Computed values

formula & space group & system & functional & result & experiment \\
\hline
Mg2Zn5O7 & C2/m & Ga substituting for Zn (site 1 of 3), 1 in 15 & r²SCAN & a-axis lattice constant 10.02 Å; b-axis lattice constant 3.020 Å; unit-cell parameter c 9.032 Å; ⟨d⟩ from the doped site to its 6 NNs 2.039 Å; relative change in volume per atom 1.147 % & - \\
quadruple perovskite BiMn7O12 & Cm, no. 8 & - & r²SCAN & a-axis lattice constant 10.53 Å; b-axis lattice constant 7.449 Å; unit-cell parameter c 7.449 Å & a = 7.545, c = 7.536 Å (monoclinic quadruple perovskite, 300 K, Im setting, neutron powder diffraction, on the paper's own axes) \\
orthorhombic CdP2 & - & point defect Ni_Cd, on 1 of 8 sublattice sites & r²SCAN & a-axis lattice constant 9.611 Å; b-axis lattice constant 5.385 Å; unit-cell parameter c 5.181 Å; ⟨d⟩ from the doped site to its 4 NNs 2.244 Å; relative change in volume per atom -4.531 % & - \\
Co1 Fe7 & I4/mmm, no. 139 & - & r²SCAN & a-axis lattice constant 4.029 Å; unit-cell parameter c 11.42 Å; density 8.060 g/cm3; average distance from each atom to its closest neighbor 2.459 Å; minimum atomic pair distance r_min 2.456 Å & - \\
Ge2 Ni2 Pd1 & Pm, no. 6 & - & r²SCAN & a-axis lattice constant 5.287 Å; b-axis lattice constant 3.676 Å; unit-cell parameter c 6.915 Å; density 9.160 g/cm3; average distance from each atom to its closest neighbor 2.398 Å; conventional unit-cell parameter β 95.20 deg & - \\
sphalerite ZnTe & - & point defect Be_Zn, on 1 of 16 sublattice sites & r²SCAN & a-axis lattice constant 6.085 Å; ⟨d⟩ from the doped site to its 4 NNs 2.488 Å; relative change in volume per atom -1.402 % & - \\
C15b MgCu4Sn & - & point defect Zn_Sn, on 1 of 4 sublattice sites & r²SCAN & a-axis lattice constant 6.957 Å; ⟨d⟩ from the doped site to its 16 NNs 2.874 Å; relative change in volume per atom -1.408 % & - \\
GaAl2PAs2 & P3m1 & Sb substituting for P (next to 1 Al and 3 Ga), 1 in 8 & r²SCAN & a-axis lattice constant 3.986 Å; unit-cell parameter c 19.49 Å; ⟨d⟩ from the doped site to its 4 NNs 2.576 Å; relative change in volume per atom 1.492 % & - \\
Cs1 Sb2 Tl1 Zn2 & P-3m1, no. 164 & - & r²SCAN & a-axis lattice constant 4.537 Å; unit-cell parameter c 11.08 Å & - \\
Ni6Sn7Bi & Pm & Pb substituting for Sn (site 5 of 7), 1 in 14 & r²SCAN & a-axis lattice constant 5.244 Å; b-axis lattice constant 4.089 Å; unit-cell parameter c 12.12 Å; ⟨d⟩ from the doped site to its 5 NNs 2.733 Å; relative change in volume per atom 0.816 % & - \\
C7 Hf5 Ta2 & P-1, no. 2 & - & r²SCAN & a-axis lattice constant 3.236 Å; b-axis lattice constant 5.618 Å; unit-cell parameter c 9.726 Å & - \\
C1 Cs1 F1 O3 Pb1 & P-6m2, no. 187 & point defect Si_C, on 1 of 6 sublattice sites & HSE06 & a-axis lattice constant 5.526 Å; unit-cell parameter c 4.978 Å & - \\
Pt2 Si4 Ti1 W1 & P4/mmm, no. 123 & vanadium substitutional on titanium, on 1 of 4 sublattice sites & r²SCAN & a-axis lattice constant 4.140 Å; unit-cell parameter c 6.492 Å; ⟨d⟩ from the doped site to its 14 NNs 2.788 Å; relative change in volume per atom -0.517 % & - \\
ordered Mg0.4Zn0.6S0.2Se0.8 & Imm2, no. 44 & - & HSE06 & a-axis lattice constant 4.050 Å; b-axis lattice constant 4.061 Å; unit-cell parameter c 28.81 Å & - \\
TiTa5Al2C4 & P3m1 & Ga substituting for Al (next to 6 Al and 6 Ta), 1 in 8 & r²SCAN & a-axis lattice constant 3.099 Å; unit-cell parameter c 18.96 Å; ⟨d⟩ from the doped site to its 12 NNs 2.971 Å; relative change in volume per atom -0.075 % & - \\
TaN & I41md & - & r²SCAN & a-axis lattice constant 2.901 Å; unit-cell parameter c 10.24 Å & - \\